Q: What does DD-r2SCANH give for a neutral O vacancy (next to 5 Li and 1 Ta) in Li3TaO4 [I-43m] (32-atom cell)?
A: The computed width of the largest electronic gap close to E_F is 3.954 eV and the computed occupied-unoccupied gap is 2.963 eV.
When undoped Li3TaO4 (alloy, Fm-3m) is measured, the band gap is 4.65 eV.

Task: estimate the r2SCAN meta-GGA result for an Al_Ge center in Yb2SnGe2 [P4/mbm] (1 in 12) (remark: doubtful: the average over energy may be far from the value at the Fermi level itself, and can even change the other way).
Answer: mean density of states in a window of roughly ±0.4 eV centred on E_F 4.202 states/eV per atom

Q: What does r2SCAN meta-GGA give for a neutral V_Pd center (8-fold site) in Pd5Al3 [P63/mcm] (32-atom cell)?
A: The mean density of states in a window of roughly ±0.4 eV centred on E_F is 0.340 states/eV per atom.

Q: What does r2SCAN+D3(BJ) give for As substituting for N in AgH4WNS4 [I-4] (1 in 4)?
A: The average bond length at the dopant site (4 nearest neighbors) is 1.488 Å and the relative change in volume per atom is 2.205 %.

Task: estimate the vdW-DF-C09 result for a neutral Mo vacancy in NbMoS2Se2 [P-6m2] (24-atom cell).
Answer: mean density of states in a window of roughly ±0.4 eV centred on E_F 0.699 states/eV per atom

Task: estimate the r2SCAN meta-GGA result for an As_Si center in RuNi3Si8 [Fmmm] (1 in 16).
Answer: lattice constant a 7.738 Å, lattice constant b 7.731 Å, unit cell dimension c 10.92 Å, average bond length at the dopant site (10 nearest neighbors) 2.630 Å and relative change in volume per atom 1.627 %

Q: What does r2SCAN meta-GGA give for a Ga_Mg center in periclase (magnesia) (12.5% Ga) (remark: doubtful)?
A: The net spin magnetisation per cell is 0.454 μB and the largest on-site spin moment is 0.193 μB.

Q: What does HSE12s give for a neutral V_Y center in Y2IrRh3Ge4 [P-4m2] (30-atom cell)?
A: The mean density of states in a window of roughly ±0.4 eV centred on E_F is 0.320 states/eV per atom.

Q: What does r2SCAN meta-GGA give for Ag4Tl4S6TeSe [P1]?
A: The alloy formation enthalpy from the C2 parent compounds Ag2Tl2S3Se and Ag2Tl2S3Te is 1.398 meV atom⁻¹.

Q: What does HSE06 hybrid DFT give for a neutral Al_Pt center in PtNi3Al4 [I4/mmm] (32-atom cell)?
A: The mean density of states in a window of roughly ±0.4 eV centred on E_F is 0.260 states/eV per atom.

Task: estimate the MS-B86bl result for Hf5Zr3N8O4 [Imm2] (remark: doubtful).
Answer: electron band mass 0.33 m_e

Q: What does r2SCAN meta-GGA give for the (100) surface of BaAgBi [P4/nmm] (10.0 Å film)?
A: The ionization energy is 3.12 eV.

Q: What does HSE12 give for InMnI3(1 1 0) [C2/m] (8.5 Å film) (remark: not the ground state)?
A: The largest on-site spin moment is 4.591 μB.

Task: estimate the SevenNet-0 (machine-learned potential) result for K2O6IBr [R3m].
Answer: Hill-averaged shear modulus G_H 8.77 GPa, VRH-averaged elastic modulus E 22.71 GPa, single-crystal elastic constant C11 40.01 GPa, single-crystal elastic constant C12 18.38 GPa, single-crystal elastic constant C13 10.97 GPa and single-crystal elastic constant C33 19.52 GPa

Task: estimate the DFT (PBEsol) result for a neutral V_La center in LaCo2Zn5 [Immm] (32-atom cell).
Answer: mean density of states in a window of roughly ±0.4 eV centred on E_F 0.657 states/eV per atom

Q: What does r2SCAN meta-GGA give for a thin film exposing the (001) face of dicerium trisulfide (about 8 Å thick)?
A: The computed E_g is 0.19 eV.